In experiments on CaH2 (Pnma), the volume is 12.25 Å³/atom (150 K, diffraction). Within PET-MAD-S 1.6 (machine-learned potential), cotunnite-type CaH$_{2}$ (Pnma) is found to have a mean atomic volume of 11.8 A^3/atom.

Within SCAN, Al$_{3}$AgSn (Cm) (remark: doubtful: it includes the strain energy of another functional's geometry) is found to have a heat of formation of 0.10 eV per atom.

Within r2SCAN+rVV10, BaPbHf$_{2}$O$_{6}$ (P4/mmm) (at 7.5 GPa) is found to have a mean atomic volume of 13.7 A^3/atom.

In2GaAlO6 (R3) (-1.2% biaxial strain in the (0001) plane) was studied in DFT (PBEsol), where its a equals 5.173 angstrom, its unit cell dimension c equals 13.91 angstrom, its mass density equals 6.527 g/cm³, its ⟨d$_{NN}$⟩ equals 1.966 angstrom, its minimum first-shell distance around In equals 2.069 angstrom and its longest In–X distance (X = first-shell neighbor) equals 2.271 angstrom.

nitratine (NaNO$_{3}$) (R$\bar{3}$c) was studied in DFT-LDA, where its electron effective mass equals 2.40 m_e.

Ga$_{2}$CO (P3m1) (at 7.5 GPa) was studied in DFT (PBE), where its volumetric change equals -5.146 %.

Within rigid-ion Morse (force field), rutile (TiO$_{2}$) (+1.2% biaxial strain in the (110) plane) is found to have an energy relative to the unstrained structure of 4.710 meV atom⁻¹ and an average in-plane normal stress (+ tensile, − compressive) of 5.875 GPa.

Within DFT (PBE), IrCuAl3 (P3m1) is found to have a mean atomic volume of 15.7 A^3/atom.